Simulation summary

* Ga7P4As3 (Imm2), point defect Al_Ga (next to 3 As and 1 P), sublattice concentration 1/14: DFT-r2SCAN cell length a 3.920 Å, b lattice parameter 27.46 Å, lattice parameter c 5.539 Å, average distance from the impurity site to the 4 nearest atoms 2.417 Å, ΔV_atom/V_atom 0.080 %
* Y3SbO7 (Cmcm): r²SCAN0 computed widest DOS gap near the Fermi level EF 6.136 eV, computed HOMO-LUMO gap 6.136 eV
* ordered Ba0.5Ca0.5CuSi (P-3m1), neutral point defect Ca_i, periodic cell with 24 atoms: DFT (LDA) density of states N(E) averaged over approximately EF ± 0.4 eV 0.524 states/eV per atom
* rock-salt lead selenide: SCAN computed widest DOS gap near the Fermi level EF 0.553 eV, computed HOMO-LUMO gap 0.553 eV; vs experiment: band gap = 0.27 eV (halite)
* wolframite-type nickel molybdate, point defect Co_Mo, sublattice concentration 1/4: DFT-r2SCAN net spin magnetic moment per cell 7.009 Bohr magnetons, highest spin moment of any atom 1.296 Bohr magnetons
* PtAg2 (P2/m), (100) facet, 13.9 Å slab: r²SCAN+SOC E_surf 1.08 J m-2
* Sr3ScFe2O9 (P-3m1), point defect Ba_Sr (site 2 of 2), sublattice concentration 1/9: DFT-PBEsol (remark: doubtful) substitution energy E_sub 0.29 eV
* ordered W0.5Mo0.5SSe (P-6m2): HSE06@PBE computed widest DOS gap near the Fermi level EF 0.963 eV, computed HOMO-LUMO gap 0.963 eV; vs experiment: W0.5Mo0.5SSe (alloy, P63/mmc): optical gap = 1.74 eV (nanostructure, UV-Vis absorbance)